Simulation summary

Crystal & Symmetry & System & Method & Result & observed \\
\hline
cinnabar HgTe (10-10) surface & P3₁21 & slab thickness = 14.3 Å & HSE06@PBE & ionization potential 5.18 eV & HgTe (F-43m): ionisation energy 5.5 eV (photoelectric threshold) \\
hexagonal close-packed Na & - & - & RPBE & calculated band gap 0.00 eV & Na (phase not stated): band gap 0 eV (a metal, no gap) \\
HfTiO4 & C2/m & (001) surface, 13.0 Å film & GGA-PBE & mean distance to the nearest neighbour 1.902 Å; distance between the film's outermost nuclei 12.88 Å; shortest distance between two atoms 1.619 Å & - \\
NiFe₃B₄ & Imm2 & - & GGA-PBEsol & net moment 0.42 μB per atom & - \\
rock-salt CaS & Fm-3m & - & r2SCAN meta-GGA & volume 23.2 Å³ per atom & volume 23.03 Å³/atom (diffraction) \\
W₂MoNbSe₈ & Pmm2 & - & r2SCAN+D3(BJ) & density of states within about 0.4 eV of the Fermi level 0.305 states/eV per atom; energy of mixing from NbW3Se8 and NbMo3Se8 in the Pmm2 structure 1.149 meV/atom & - \\
Sn₃CaSe₄ & Pm-3m & - & MACE-MPA-0+D3(BJ) (machine-learned potential) & energy of formation -0.90 eV per atom & - \\
Ge5Si & Imm2 & (010) surface, 18.1 Å film, hydrogen-capped & DFT-LDA & electron affinity 3.84 eV & - \\